Computed values

[SevenNet-0 (machine-learned potential)] Ca3SiO in #74: volume = 21.1 Å³ per atom; vs measured: Ca3SiO (Pnma): volume = 20.98 Å³/atom (diffraction)
[HSE06 hybrid DFT] Pd2Si in R-3m (remark: doubtful: it includes the strain energy of another functional's geometry): energy relative to the P-62m structure = 113.0 meV/atom
[r2SCAN meta-GGA] SrHfPd2Al in #119: volume = 21.8 Å³ per atom
[SCAN] Nb3CN2 in #46: density of states within about 0.4 eV of the Fermi level = 0.258 states/eV per atom
[AM05+U] PbTi2O5 in #59, in the unit cell of CaTi2O5: calculated smallest direct gap = 2.802 eV
[r2SCAN meta-GGA] CsNaZnS2 in C2/c: formation energy = -1.25 eV per atom
[r2SCAN meta-GGA] TaPd in P4/nmm, -1.5% biaxial strain in the (001) plane: lowest optical phonon at the zone centre (negative if imaginary) = 133.3 cm⁻¹
[HSE06 hybrid DFT] white tin (elemental tin): density of states within about 0.2 eV of the Fermi level = 0.416 states/eV per atom, mean Fermi velocity = 14.22 10⁵ m/s
[HISS] LaLuPt2 in Amm2: calculated band gap = 0.00 eV
[r2SCAN meta-GGA] Al3AsSb2 in #119, -3% [001] uniaxial strain: lowest optical phonon at the zone centre (negative if imaginary) = 66.87 cm⁻¹, mean lattice thermal conductivity at 300 K = 40.91 W/(m K), lattice thermal conductivity across the c axis at 300 K = 45.82 W/(m K), mean lattice thermal conductivity at 300 K with a single isotope of each element = 42.05 W/(m K)
[r2SCAN meta-GGA] Mo2RhAg in #47: density = 10.96 g/cm³, mean distance to the nearest neighbour = 2.635 Å, lattice constant a = 2.718 Å, lattice constant b = 4.119 Å, lattice constant c = 5.450 Å, mean distance from the Ag site to its 12 nearest neighbours = 2.815 Å
[r2SCAN meta-GGA] Ca3Se2Te in #164 (remark: without LO-TO splitting): highest zone-center phonon = 248 cm⁻¹
[DFT (PBEsol)] TiSi3O8 in Pmmm: formation energy = -2.81 eV per atom
[HSE06 hybrid DFT] Ta3Al2 in #127: density of states within about 0.2 eV of the Fermi level = 0.230 states/eV per atom
[HSEsol] ScZr2AgCu2Al3 in #38: density of states within about 0.2 eV of the Fermi level = 0.390 states/eV per atom
[HSE06 hybrid DFT] NbCo2B2 in #69: density of states within about 0.4 eV of the Fermi level = 0.336 states/eV per atom
[vdW-DF2] Y3Rh2Ag in #123: calculated band gap = 0.00 eV
[PET-OMat-S (machine-learned potential)] RhIr2Al3 in P4/mmm: formation energy = -1.00 eV per atom
[DFT (PBEsol)] In4Bi in #164: formation energy = 0.02 eV per atom
[rev-vdW-DF2] MgTaSb in #129: formation energy = -0.13 eV per atom
[DFT-LDA] B6P2AsSb3 in #156: volume = 14.6 Å³ per atom
[r2SCAN meta-GGA] Sr2CuInO3S in P4/nmm: formation energy = -2.06 eV per atom
[HSE06 hybrid DFT] rhombohedral lanthanum gallium oxide: calculated smallest direct gap = 5.614 eV; vs measured: LaGaO3 (Pnma): band gap = 4.4 eV
[r2SCAN+rVV10] hafnium triselenide in #11: calculated band gap = 0.51 eV; vs measured: band gap = 1.02 eV
[DFT (PBEsol)] WSn in #191, in the unit cell of VSn: density of states within about 0.2 eV of the Fermi level = 0.505 states/eV per atom, Drude plasma energy (mean over directions) = 5.260 eV, Drude plasma energy (in the basal plane) = 4.705 eV, Drude plasma energy (along c) = 6.223 eV, resistivity times mean free path, ρλ (mean over directions) = 11.57 10⁻¹⁶ Ω m², resistivity times mean free path, ρλ (in the basal plane) = 13.65 10⁻¹⁶ Ω m²
[DFT (PBEsol)] BaB2GeO6 in #148, uniaxially strained by +1.5% along [0001], zero transverse strain: calculated smallest direct gap = 4.565 eV
[DFT (PBEsol)] CaLa2Cu in #123: lowest optical phonon at the zone centre (negative if imaginary) = 60.93 cm⁻¹
[PET-OMat-S (machine-learned potential)] hcp lutecium, +3% biaxial strain parallel to (11-20): lowest optical phonon at the zone centre (negative if imaginary) = 64.65 cm⁻¹
[HSE06 hybrid DFT] AgGaCl3Br in #1, -1% [100] uniaxial strain (remark: doubtful: two programs disagree under PBEsol): lattice constant b = 6.107 Å
[r2SCAN meta-GGA] K2PtSe2 in #71 (remark: without LO-TO splitting): highest zone-center phonon = 215 cm⁻¹
[HISS] Cu2CrS4 in #121, P = 8 GPa: calculated band gap = 1.33 eV
[rSCAN] ScSnO2 in #166: density of states within about 0.2 eV of the Fermi level = 0.098 states/eV per atom